Computed values

Li2HgSiSSe3 (space group #8) / PET-MAD-S 1.6 (machine-learned potential) / average volume per atom 23.2 Å³ per atom
Y3Sc2Ga2N7 (space group #139) / PBEsol / average volume per atom 12.3 Å³ per atom
MgIn2GeN4 (space group #121) / PBEsol / average volume per atom 13.6 Å³ per atom
Zn2OSe (space group #122) / r2SCAN / average volume per atom 16.4 Å³ per atom
Sc2TiRh3 (space group #65) / HSE03 / average volume per atom 15.9 Å³ per atom
AgAlSnTe4 (space group #82) / LDA / average volume per atom 31.5 Å³ per atom
AgCu2Al2 (space group #156) / EAM (force field) / average volume per atom 16.3 Å³ per atom
Bi2Te5 (space group #43) / LDA / average volume per atom 35.7 Å³ per atom
LaZnIn2 (space group #123) / PBEsol / average volume per atom 24.3 Å³ per atom
Ba2ScO4 (space group #139) / AM05 / average volume per atom 16.3 Å³ per atom
tetragonal PbTiO3 (space group P4mm) / PBEsol / average volume per atom 12.7 Å³ per atom [lab value: volume 12.67 Å³/atom (158 K, diffraction)]
LaAuO2 (space group #166), at 4 gigapascals / r2SCAN / average volume per atom 18.7 Å³ per atom